First-principles data

| compound | space group | system | method | result | expt. |
|---|---|---|---|---|---|
| V2SbS | R3m, No. 160 | - | r2SCAN+rVV10 | volume per atom 16.1 A^3/atom | - |
| LuSbI6 | C2, No. 5 | biaxially strained by -1% in the (001) plane | RS-DDH | computed VBM–CBM gap 3.40 eV | - |
| PbSiO3 | Pm-3m | -3% biaxial strain in the (001) plane | rMS-RPBEl | volume per atom 10.2 A^3/atom | unstrained PbSiO3 (P2/c): volume 14.93 Å³/atom (diffraction) |
| Al2S2Te | I41md, No. 109 | - | WC | reciprocal of the direction-averaged inverse hole effective mass 1.702 m_e | - |
| Zn2PdHf | F-43m, No. 216 | - | rSCAN | volume per atom 15.7 A^3/atom | - |
| PbBeZn2S4 | P3m1 | - | LDA | CBM effective mass 0.89 m_e | - |
| IrTi | Cmmm, No. 65 | - | MS-B86bl | density of electronic states g(E) within roughly 0.2 eV on either side of the Fermi level 0.634 states/eV per atom; ⟨v_F⟩ 3.635 10⁵ m/s | - |
| GaLaSe2 | P21, No. 4 | - | HISS+SOC | computed VBM–CBM gap 1.27 eV | - |